Calculated properties

Pd (Fm-3m), at 1.5 GPa | r2SCAN+SOC | average volume per atom: 14.8 Å^3/atom [experimental value: Pd (Fm-3m) at ambient pressure: volume = 14.71 Å³/atom (diffraction)]
TlSbGe<sub>2</sub>N<sub>4</sub> (I-4, no. 82) | PBEsol | ρ: 7.533 g/cm³ | mean nearest-neighbour (NN) spacing: 2.022 Å | lattice parameter a: 5.316 Å | length of lattice vector c: 8.228 Å | mean Sb-site bond distance (CN = 4): 2.424 Å
Ba<sub>2</sub>TiSnO<sub>6</sub> (Pmm2, no. 25), -1.5% biaxial strain in the (001) plane | rigid-ion Morse (force field) (remark: doubtful) | elastic strain energy: 5.216 meV/atom | avg. in-plane stress (+ = tension): -4.263 GPa
cubic BaTiO<sub>3</sub>, +1.5% uniaxial strain along [110] | PET-OMAD-S+D3(BJ) (machine-learned potential) | average volume per atom: 12.4 Å^3/atom [experimental value: unstrained BaTiO3 (Pm-3m): volume = 13.14 Å³/atom (298 K, diffraction)]
In<sub>4</sub>PAsSb<sub>2</sub> (I-4, no. 82), -0.75% biaxial strain in the (001) plane | LDA | average volume per atom: 29.5 Å^3/atom
Li<sub>8</sub>GeO<sub>6</sub> (P6<sub>3</sub>cm, no. 185) | PBE (remark: doubtful: it includes the strain energy of another functional's geometry) | heat of formation: -1.89 eV/atom
HfZrSi<sub>4</sub>N<sub>8</sub> (Pm, no. 6) | PBEsol | average electron effective mass: 0.75 m₀
TiOCl, 2D slab, -1.2% biaxial strain in its plane | MACE-MPA-0 (machine-learned potential) | elastic strain energy: 2.373 meV/atom | mean in-plane stress (σ<sub>xx</sub> + σ<sub>yy</sub>)/2 (negative in compression): -1.464 N/m
Ga<sub>5</sub>AlP<sub>3</sub>As<sub>3</sub> (Pmm2, no. 25) | revPBE | theoretical band-gap energy: 1.40 eV
ZnTe (F-43m, no. 216), -1% biaxial strain in the (001) plane | SevenNet-0 (machine-learned potential) | average volume per atom: 29.3 Å^3/atom [experimental value: unstrained ZnTe (F-43m): volume = 28.08 Å³/atom (diffraction)]
LaYIn<sub>2</sub>O<sub>6</sub> (P3m1, no. 156), at 9 GPa | HSE06@PBE | theoretical E<sub>g</sub> (direct): 3.271 eV
Zr<sub>3</sub>Al<sub>3</sub>C<sub>5</sub> (P6<sub>3</sub>/mmc, no. 194) | LDA | electronic density of states near the Fermi level (within about 0.4 eV): 0.095 states/eV per atom
tetragonal rutile VO<sub>2</sub> | HSEsol | highest spin magnetic moment among all atomic sites: 0.838 μ_B
AgAu<sub>3</sub>Se<sub>2</sub> (R-3m, no. 166) | LAK | theoretical band-gap energy: 0.00 eV
InGa<sub>2</sub>P<sub>3</sub> (P6<sub>3</sub>mc, no. 186) | PBE | average electron effective mass: 0.08 m₀
Ag<sub>3</sub>Sn (Pm-3m, no. 221) | PET-OMAD-S (machine-learned potential) | K<sub>0</sub>: 109 GPa
La<sub>3</sub>Ni<sub>20</sub>P<sub>6</sub> (Fm-3m, no. 225) | PBE | theoretical band gap on the k-point mesh, which may exceed the true gap (0 if below 0.1 eV): 0.00 eV
In3GaSbAs3 (Pmm2), +1% biaxial strain in the (001) plane | r²SCAN | lattice parameter a: 4.353 Å | unit-cell parameter b: 4.379 Å | length of lattice vector c: 12.13 Å | ρ: 5.461 g/cm³ | mean nearest-neighbour (NN) spacing: 2.627 Å | smallest first-neighbour distance of arsenic: 2.546 Å
LiPdFeF<sub>6</sub> (P-31c, no. 163) | r²SCAN | magnetic moment: 0.33 μ_B/atom
Mn<sub>3</sub>Al (I4/mmm, no. 139), +2% biaxial strain in the (001) plane | r²SCAN (remark: doubtful) | average volume per atom: 13.6 Å^3/atom
RbAgF<sub>3</sub> (Pm-3m, no. 221), +1% uniaxial strain along [111], other dimensions held | LDA | electronic density of states near the Fermi level (within about 0.2 eV): 0.260 states/eV per atom | elastic strain energy: 0.494 meV/atom | tension-positive uniaxial stress: 0.992 GPa
InGa<sub>2</sub>AlO<sub>6</sub> (Cm, no. 8), -1.6% biaxial strain in the (001) plane | PBE | elastic strain energy: 5.498 meV/atom | avg. in-plane stress (+ = tension): -4.734 GPa
LaCl<sub>3</sub>, 2D slab | PBEsol | mean nearest-neighbour (NN) spacing: 2.773 Å | thickness between the outermost atoms: 3.092 Å | lattice parameter a: 7.442 Å | mean La-site bond distance (CN = 6): 2.773 Å
RuPt (P-6m2, no. 187), at 8 GPa | PBEsol | average volume per atom: 13.8 Å^3/atom